DFT (r2SCAN) run on Sb2CrO2S3 [I4/mmm] finished: density = 5.487 g cm⁻³, average nearest-neighbor distance ⟨dNN⟩ = 2.314 Å, cell parameter a = 3.610 Å, c = 19.68 Å, average distance from the S site to its first coordination shell = 2.486 Å
DFT (r2SCAN) run on orthorhombic MgCd₂S₂Se [#44] finished: density = 4.245 g cm⁻³, average nearest-neighbor distance ⟨dNN⟩ = 2.499 Å, cell parameter a = 4.177 Å, lattice parameter b = 12.47 Å, c = 5.890 Å, mean distance between the magnesium site and the 4 closest atoms = 2.504 Å
DFT (r2SCAN) run on hexagonal Cu-Sc-Sn compound CuScSn [#186] finished: density = 6.593 g cm⁻³, average nearest-neighbor distance ⟨dNN⟩ = 2.675 Å, cell parameter a = 4.379 Å, c = 6.893 Å, mean distance between the scandium site and the 14 closest atoms = 3.132 Å; vs observed: a = 4.388, c = 6.83 Å (powder and single-crystal XRD)
DFT (PBEsol) run on ZnY4Se7 [Cm] finished: density = 5.641 g cm⁻³, average nearest-neighbor distance ⟨dNN⟩ = 2.722 Å, cell parameter a = 12.94 Å, lattice parameter b = 3.923 Å, c = 11.76 Å, cell angle beta (conventional cell) = 106.1 deg
DFT (r2SCAN) run on tetragonal Ba-Mg-Tl compound BaMgTl₃ [#119] finished: density = 8.210 g cm⁻³, average nearest-neighbor distance ⟨dNN⟩ = 3.150 Å, cell parameter a = 4.905 Å, c = 13.02 Å, average distance from the Tl site to its first coordination shell = 3.018 Å
DFT (r2SCAN) run on tetragonal Co-Ni-Ru compound CoNiRu₄ [#123] finished: density = 11.53 g cm⁻³, average nearest-neighbor distance ⟨dNN⟩ = 2.587 Å, cell parameter a = 2.626 Å, c = 10.90 Å, mean distance between the ruthenium site and the 12 closest atoms = 2.611 Å
DFT (r2SCAN) run on orthorhombic C₂Si₃ [#44] finished: density = 3.033 g cm⁻³, average nearest-neighbor distance ⟨dNN⟩ = 1.937 Å, cell parameter a = 2.968 Å, lattice parameter b = 3.087 Å, c = 25.88 Å, mean distance between the carbon site and the 4 closest atoms = 1.843 Å
DFT (r2SCAN) run on monoclinic lithium tantalum niobium oxide (LiTa₂NbO₈) [#8] finished: density = 6.130 g cm⁻³, average nearest-neighbor distance ⟨dNN⟩ = 1.886 Å, cell parameter a = 12.98 Å, lattice parameter b = 3.843 Å, c = 6.723 Å, cell angle beta (conventional cell) = 107.7 deg
DFT (r2SCAN) run on InSc3N2As2 [P3m1] finished: density = 4.323 g cm⁻³, average nearest-neighbor distance ⟨dNN⟩ = 2.240 Å, cell parameter a = 3.822 Å, c = 12.98 Å, average distance from the Sc site to its first coordination shell = 2.191 Å
DFT (r2SCAN) run on Fe3Mo3Ge2 [R32] finished: density = 8.989 g cm⁻³, average nearest-neighbor distance ⟨dNN⟩ = 2.457 Å, cell parameter a = 6.808 Å, c = 8.293 Å, mean separation ⟨d⟩ between iron and its 14 closest neighbors = 2.793 Å, mean separation ⟨d⟩ between molybdenum and its 14 closest neighbors = 2.794 Å
DFT (r2SCAN) run on rhombohedral ZrGe₃Si₂N₈ [#166] finished: density = 5.630 g cm⁻³, average nearest-neighbor distance ⟨dNN⟩ = 1.869 Å, cell parameter a = 5.847 Å, c = 14.27 Å, mean distance between the zirconium site and the 6 closest atoms = 2.125 Å
DFT (r2SCAN) run on hexagonal yttrium titanium boride (YTiB₄) [#191] finished: density = 4.901 g cm⁻³, average nearest-neighbor distance ⟨dNN⟩ = 2.056 Å, cell parameter a = 3.132 Å, c = 7.180 Å, mean distance between the titanium site and the 12 closest atoms = 2.400 Å
DFT (r2SCAN) run on L12 Pt₃Fe, +1.6% biaxial strain in the (001) plane (remark: not the ground state) finished: density = 17.89 g cm⁻³, average nearest-neighbor distance ⟨dNN⟩ = 2.745 Å, shortest Pt–neighbor distance in the first coordination shell = 2.745 Å, distance from platinum to the furthest atom in its first coordination sphere = 2.794 Å, εzz (z normal to the (001) plane) = -2.008 %; vs observed: unstrained Pt3Fe (isoferroplatinum, Pm-3m): density = 18.41 g/cm³ (calculated from X-ray cell)
DFT (r2SCAN) run on tetragonal Hf-Ti-Ta-Pd compound HfTiTaPd [#99] finished: density = 12.09 g cm⁻³, average nearest-neighbor distance ⟨dNN⟩ = 2.809 Å, cell parameter a = 3.230 Å, c = 6.762 Å, mean distance between the tantalum site and the 14 closest atoms = 3.042 Å
DFT (r2SCAN) run on orthorhombic titanium vanadium tantalum oxide (TiVTa₂O₈) [#44] finished: density = 7.295 g cm⁻³, average nearest-neighbor distance ⟨dNN⟩ = 1.976 Å, cell parameter a = 6.652 Å, lattice parameter b = 6.655 Å, c = 6.055 Å, mean separation ⟨d⟩ between titanium and its 6 closest neighbors = 1.996 Å
hybrid DFT (HSE06) run on rhombohedral rubidium silver fluoride (RbAgF₂) [#166] finished: density = 3.649 g cm⁻³, average nearest-neighbor distance ⟨dNN⟩ = 2.236 Å, cell parameter a = 4.170 Å, c = 20.97 Å, mean distance between the rubidium site and the 6 closest atoms = 2.811 Å
DFT (r2SCAN) run on tetragonal silver bismuth sulfide [#115] finished: density = 5.651 g cm⁻³, average nearest-neighbor distance ⟨dNN⟩ = 2.600 Å, cell parameter a = 4.446 Å, c = 5.664 Å, mean distance between the bismuth site and the 4 closest atoms = 2.714 Å; vs observed: AgBiS2 (room-temperature phase, hexagonal, P-3m1): density = 6.94 g/cm³ (298 K, X-ray)
DFT (PBEsol) run on hexagonal scandium phosphide (ScP₂) [#191] finished: density = 3.666 g cm⁻³, average nearest-neighbor distance ⟨dNN⟩ = 2.517 Å, cell parameter a = 4.034 Å, c = 3.436 Å, mean distance between the phosphorus site and the 3 closest atoms = 2.329 Å
DFT (PBEsol) run on tetragonal ordered Hf₀.₂₅Zr₀.₇₅O₂ [#121] finished: density = 7.284 g cm⁻³, average nearest-neighbor distance ⟨dNN⟩ = 2.068 Å, cell parameter a = 5.060 Å, c = 10.33 Å, mean separation ⟨d⟩ between hafnium and its 4 closest neighbors = 2.058 Å, mean separation ⟨d⟩ between zirconium and its 4 closest neighbors = 2.077 Å
DFT (r2SCAN) run on rhombohedral scandium lead antimonide (Sc₂PbSb) [#166] finished: density = 6.692 g cm⁻³, average nearest-neighbor distance ⟨dNN⟩ = 2.937 Å, cell parameter a = 4.034 Å, c = 22.12 Å, mean distance between the lead site and the 6 closest atoms = 3.042 Å
DFT (r2SCAN) run on hexagonal cobalt monoboride [#194] finished: density = 7.237 g cm⁻³, average nearest-neighbor distance ⟨dNN⟩ = 1.962 Å, cell parameter a = 3.132 Å, c = 3.768 Å, mean distance between the cobalt site and the 6 closest atoms = 2.039 Å; vs observed: CoB (Pnma): density = 7.25 g/cm³ (291 K)
DFT (r2SCAN) run on Ga5As3Se3 [Pmm2] finished: density = 5.087 g cm⁻³, average nearest-neighbor distance ⟨dNN⟩ = 2.412 Å, cell parameter a = 3.952 Å, lattice parameter b = 11.84 Å, c = 5.654 Å, mean distance between the arsenic site and the 4 closest atoms = 2.446 Å
hybrid DFT (HSE06) run on tetragonal calcium nickel tin oxide (CaNi₂Sn₂O₇) [#139] (remark: not the ground state) finished: density = 5.976 g cm⁻³, average nearest-neighbor distance ⟨dNN⟩ = 2.095 Å, cell parameter a = 4.096 Å, c = 16.79 Å, mean distance between the calcium site and the 12 closest atoms = 2.872 Å
DFT (r2SCAN) run on tetragonal ordered GaAs₀.₇₅Sb₀.₂₅ [#115] finished: density = 5.364 g cm⁻³, average nearest-neighbor distance ⟨dNN⟩ = 2.490 Å, cell parameter a = 4.095 Å, c = 11.54 Å, mean distance between the gallium site and the 4 closest atoms = 2.506 Å
DFT (r2SCAN) run on rhombohedral CdMg₃Te₃S [#160] finished: density = 4.006 g cm⁻³, average nearest-neighbor distance ⟨dNN⟩ = 2.624 Å, cell parameter a = 8.904 Å, c = 10.87 Å, mean separation ⟨d⟩ between tellurium and its 4 closest neighbors = 2.793 Å, mean separation ⟨d⟩ between sulfur and its 4 closest neighbors = 2.536 Å
DFT (r2SCAN) run on Ca4SSe3 [P4/mmm] finished: density = 3.494 g cm⁻³, average nearest-neighbor distance ⟨dNN⟩ = 2.909 Å, cell parameter a = 4.164 Å, c = 11.77 Å, mean distance between the calcium site and the 6 closest atoms = 2.944 Å
DFT (r2SCAN) run on tetragonal cesium lithium zinc sulfide (CsLiZnS₂) [#119] finished: density = 3.865 g cm⁻³, average nearest-neighbor distance ⟨dNN⟩ = 2.647 Å, cell parameter a = 4.044 Å, c = 14.15 Å, mean distance between the sulfur site and the 4 closest atoms = 2.400 Å
DFT (r2SCAN) run on Ca2OTe [I-42d] finished: density = 3.797 g cm⁻³, average nearest-neighbor distance ⟨dNN⟩ = 2.478 Å, cell parameter a = 6.922 Å, c = 8.168 Å, mean distance between the calcium site and the 2 closest atoms = 2.246 Å
DFT (r2SCAN) run on orthorhombic InGa₃NAs₃ [#25] finished: density = 5.668 g cm⁻³, average nearest-neighbor distance ⟨dNN⟩ = 2.331 Å, cell parameter a = 3.879 Å, lattice parameter b = 3.882 Å, c = 10.95 Å, mean distance between the indium site and the 4 closest atoms = 2.574 Å
hybrid DFT (HSE06) run on hexagonal rubidium auride [#187] finished: density = 5.207 g cm⁻³, average nearest-neighbor distance ⟨dNN⟩ = 3.566 Å, cell parameter a = 4.866 Å, c = 4.392 Å, mean distance between the rubidium site and the 6 closest atoms = 3.566 Å; vs observed: RbAu (CsCl type, Pm-3m): density = 6.78 g/cm³
DFT (r2SCAN) run on tetragonal Ag₂KPTe₄ [#121] finished: density = 5.097 g cm⁻³, average nearest-neighbor distance ⟨dNN⟩ = 2.693 Å, cell parameter a = 7.384 Å, c = 9.514 Å, average distance from the Te site to its first coordination shell = 2.474 Å
DFT (PBEsol) run on monoclinic sodium lithium cerium sulfide (NaLi₂Ce₃S₆) [#12] finished: density = 4.107 g cm⁻³, average nearest-neighbor distance ⟨dNN⟩ = 2.776 Å, cell parameter a = 6.982 Å, lattice parameter b = 12.09 Å, c = 6.648 Å, cell angle beta (conventional cell) = 110.6 deg